With DFT (PBE), we obtain for intermetallic MnFePd6 (Fm-3m) a crystal density of 10.45 g cm⁻³, an average distance from each atom to its closest neighbor of 2.761 Å, a lattice constant a of 7.809 Å and a mean bond length between the Pd site and its 12 nearest neighbours of 2.761 Å.
In the lab, Ba2CaWO6 (Fm-3m) shows a = 8.388 Å. Calculations on double perovskite Ba2CaWO6 (Fm-3m) with DFT (PBEsol) yield a crystal density of 6.693 g cm⁻³, an average distance from each atom to its closest neighbor of 2.171 Å, a lattice constant a of 8.387 Å and a mean bond length between the Ba site and its 12 nearest neighbours of 2.970 Å.
In experiments on WC (α, hexagonal, P-6m2), the density is 15.7 g/cm³ (293 K). Calculations on WC (tungsten carbide) (P63mc) with DFT (PBEsol) yield a crystal density of 13.03 g cm⁻³, an average distance from each atom to its closest neighbor of 1.994 Å, a lattice constant a of 3.116 Å, a c of 11.88 Å and a mean bond length between the W site and its 4 nearest neighbours of 2.033 Å.
With DFT-LDA, we obtain for ordered Hg0.2Cd0.8S0.8Se0.2 (I-4m2) a crystal density of 5.803 g cm⁻³, an average distance from each atom to its closest neighbor of 2.506 Å, a lattice constant a of 4.116 Å, a c of 28.96 Å and a mean bond length between the Hg site and its 4 nearest neighbours of 2.515 Å.
Calculations on intermetallic Li4Mg2PbSn (R-3m) with DFT (PBE) yield a crystal density of 4.346 g cm⁻³, an average distance from each atom to its closest neighbor of 2.896 Å, a lattice constant a of 4.771 Å, a c of 23.39 Å and a mean bond length between the Mg site and its 14 nearest neighbours of 3.116 Å.
With DFT (PBE), we obtain for Ca4PBiO (I4mm) a crystal density of 3.986 g cm⁻³, an average distance from each atom to its closest neighbor of 2.599 Å, a lattice constant a of 4.608 Å, a c of 16.33 Å and a mean bond length between the P site and its 9 nearest neighbours of 3.148 Å.
With r2SCAN meta-GGA, we obtain for Cd3SSeTe (P3m1) a crystal density of 6.693 g cm⁻³, an average distance from each atom to its closest neighbor of 2.842 Å, a lattice constant a of 4.052 Å, a c of 10.05 Å and a mean bond length between the Cd site and its 6 nearest neighbours of 2.880 Å.
Measurements on PdSi (MnP type, Pnma) find a density of 7.76 g/cm³. With DFT (PBEsol), we obtain for PdSi (palladium silicide) (Pmmn) a crystal density of 7.997 g cm⁻³, an average distance from each atom to its closest neighbor of 2.461 Å, a lattice constant a of 3.317 Å, a lattice constant b of 3.365 Å, a c of 5.003 Å and a mean bond length between the Pd site and its 10 nearest neighbours of 2.664 Å.
Measurements on FeCo (Pm-3m) find a density of 8.2 g/cm³ (wairauite) and a = 2.856 Å. Calculations on B2 FeCo (Pm-3m) with DFT (PBE) yield a crystal density of 8.300 g cm⁻³, an average distance from each atom to its closest neighbor of 2.462 Å, a lattice constant a of 2.842 Å and a mean bond length between the Fe site and its 8 nearest neighbours of 2.462 Å.
Experimentally, SrTiO3 (Pm-3m) has a density of 5.1 g/cm³ (synthetic, specific gravity) and a = 3.905 Å. Calculations on cubic SrTiO3 (Pm-3m) with DFT (PBEsol) yield a crystal density of 5.141 g cm⁻³, an average distance from each atom to its closest neighbor of 2.111 Å, a lattice constant a of 3.899 Å and a shortest Ti–X distance (X any atom) of 1.949 Å.
Calculations on CuPt-ordered Ga2SbAs (R3m) with DFT (PBE) yield a crystal density of 5.195 g cm⁻³, an average distance from each atom to its closest neighbor of 2.542 Å, a lattice constant a of 4.235 Å, a c of 20.75 Å and a mean bond length between the Sb site and its 4 nearest neighbours of 2.645 Å.
Calculations on ordered Hf0.5Ti0.5N (Cm) with r2SCAN meta-GGA yield a crystal density of 9.932 g cm⁻³, an average distance from each atom to its closest neighbor of 2.156 Å, a lattice constant a of 10.31 Å, a lattice constant b of 3.115 Å, a c of 8.780 Å and a conventional unit cell angle β of 115.2 °.